Simulation summary

CoZrCaSi (space group P4/nmm, tetragonal)
functional: DFT-r2SCAN
remark: the magnetic order is undecided
largest atomic moment: 0.87 μB
magnetisation: 0.17 T
size of the spin polarisation at Fermi level: 14 %
lead of parallel spins over the best other order: 2 meV per magnetic atom

Ni4H (space group Pm-3m)
functional: DFT-r2SCAN
largest atomic moment: 0.91 μB
magnetisation: 0.63 T
size of the spin polarisation at Fermi level: 75 %
lead of parallel spins over the best other order: 45 meV per magnetic atom

Pt$_3$PdCo$_{10}$V$_2$ (space group Pmm2, orthorhombic)
functional: DFT-r2SCAN
largest atomic moment: 2.11 μB
magnetisation: 0.89 T
size of the spin polarisation at Fermi level: 38 %

Cu$_3$Mn$_3$AsP$_2$ (space group P$\bar{6}$2m, hexagonal)
functional: DFT-r2SCAN
largest atomic moment: 4.08 μB
magnetisation: 0.45 T
size of the spin polarisation at Fermi level: 40 %
lead of parallel spins over the best other order: -249 meV per magnetic atom

Y2Mn3Cu (space group P63/mmc)
functional: r2SCAN+rVV10
largest atomic moment: 3.75 μB
magnetisation: 0.36 T
size of the spin polarisation at Fermi level: 1 %
lead of parallel spins over the best other order: -98.8 meV per magnetic atom

VMn$_2$LiS$_4$ (space group I$\bar{4}$2m, tetragonal)
functional: DFT-PBE
largest atomic moment: 3.82 μB

NiF3 (space group P312)
functional: DFT-r2SCAN
largest atomic moment: 1.73 μB
magnetisation: 0.23 T
lead of parallel spins over the best other order: 0.0 meV per magnetic atom

K$_2$Cu(SO$_4$)$_2$·2H$_2$O (space group P2$_1$/c, monoclinic)
functional: r2SCAN+rVV10
remark: the magnetic order is undecided
largest atomic moment: 0.73 μB
magnetisation: 0.05 T
lead of parallel spins over the best other order: 0.0 meV per magnetic atom

LaScAs (space group I4/mmm)
functional: DFT-PBE
largest atomic moment: 0.26 μB
magnetisation: 0.07 T
size of the spin polarisation at Fermi level: 13 %
lead of parallel spins over the best other order: 1 meV per magnetic atom

Mn$_2$CaO$_4$ (space group C222$_1$, orthorhombic)
functional: r2SCAN+U+rVV10
largest atomic moment: 3.31 μB
magnetisation: 0.00 T
lead of parallel spins over the best other order: -10.6 meV per magnetic atom
lab value: Mn2CaO4 (orthorhombic, Pbcm): ordered moment = 3.6 μB (for Mn, 4.2 K)

V$_2$CdO$_5$ (space group Pmmn, orthorhombic)
functional: r2SCAN+rVV10
largest atomic moment: 0.70 μB
magnetisation: 0.00 T
lead of parallel spins over the best other order: -11 meV per magnetic atom

CuVCl3 (space group P-6c2)
functional: r2SCAN+rVV10
largest atomic moment: 2.36 μB
magnetisation: 0.00 T
lead of parallel spins over the best other order: -153 meV per magnetic atom

PaSbTe (space group P4/nmm, tetragonal)
functional: r2SCAN+rVV10
largest atomic moment: 1.20 μB
magnetisation: 0.00 T
size of the spin polarisation at Fermi level: 0.0 %
lead of parallel spins over the best other order: -19 meV per magnetic atom

AgTcF7 (space group P-1)
functional: r2SCAN+rVV10
largest atomic moment: 0.98 μB
magnetisation: 0.00 T

HoFe4Ge2 (space group Pnnm, no. 58)
functional: DFT-PBE
remark: 4f moments left out
largest atomic moment: 1.99 μB
magnetisation: 0.00 T
size of the spin polarisation at Fermi level: 0.0 %
lead of parallel spins over the best other order: -58 meV per magnetic atom

BeCeB$_5$ (space group I4/mmm, tetragonal)
functional: DFT-r2SCAN
largest atomic moment: 0.87 μB
magnetisation: 0.00 T
size of the spin polarisation at Fermi level: 0.0 %
lead of parallel spins over the best other order: -5 meV per magnetic atom

uranium dioxide (space group Cmce, orthorhombic)
functional: r2SCAN+U
largest atomic moment: 1.69 μB
magnetisation: 0.00 T
lead of parallel spins over the best other order: -1 meV per magnetic atom
lab value: UO2 (fluorite, Fm-3m): ordered moment = 1.74 μB (for U, 5 K)

Co$_6$Re$_6$Si (space group R$\bar{3}$m, rhombohedral)
functional: DFT-r2SCAN
largest atomic moment: 1.20 μB
magnetisation: 0.00 T
size of the spin polarisation at Fermi level: 0.0 %
lead of parallel spins over the best other order: -25 meV per magnetic atom

RhCs$_2$O$_2$ (space group Immm, orthorhombic)
functional: DFT-r2SCAN
remark: the magnetic order is undecided
largest atomic moment: 0.57 μB
magnetisation: 0.11 T
size of the spin polarisation at Fermi level: 100 %
lead of parallel spins over the best other order: 1 meV per magnetic atom

ordered Na$_{0.5}$Li$_{0.5}$NiF$_3$ (space group Pc, monoclinic)
functional: DFT-r2SCAN
largest atomic moment: 1.69 μB
magnetisation: 0.00 T
lead of parallel spins over the best other order: -48 meV per magnetic atom

Fe3Ge (space group Pm-3m)
functional: DFT-r2SCAN
largest atomic moment: 2.73 μB
magnetisation: 1.85 T
size of the spin polarisation at Fermi level: 19 %
lead of parallel spins over the best other order: 157.4 meV per magnetic atom
lab value: ordered moment = 2.2 μB (for Fe, magnetization and Mossbauer spectroscopy), saturation moment per atom = 1.65 μB (cubic L1_2 (ε1), 0 K)

Mn$_3$Cs$_4$Br$_{12}$ (space group Cmmm, orthorhombic)
functional: r2SCAN+U
largest atomic moment: 4.32 μB
magnetisation: 0.00 T
lead of parallel spins over the best other order: -3 meV per magnetic atom

TcTiPb$_2$O$_6$ (space group Pm, monoclinic)
functional: DFT-r2SCAN
largest atomic moment: 1.51 μB
magnetisation: 0.00 T

CrScO$_2$ (space group R$\bar{3}$m, rhombohedral)
functional: r2SCAN+U
largest atomic moment: 3.07 μB
magnetisation: 0.00 T
lead of parallel spins over the best other order: -278 meV per magnetic atom